Simulation summary

anatase (TiO2), [100]–[001] shear strain: +4.5% by LDA (VWN) => calculated electronic band gap 2.03 eV [observed: unstrained TiO2 (anatase, I41/amd): band gap = 3.2 eV]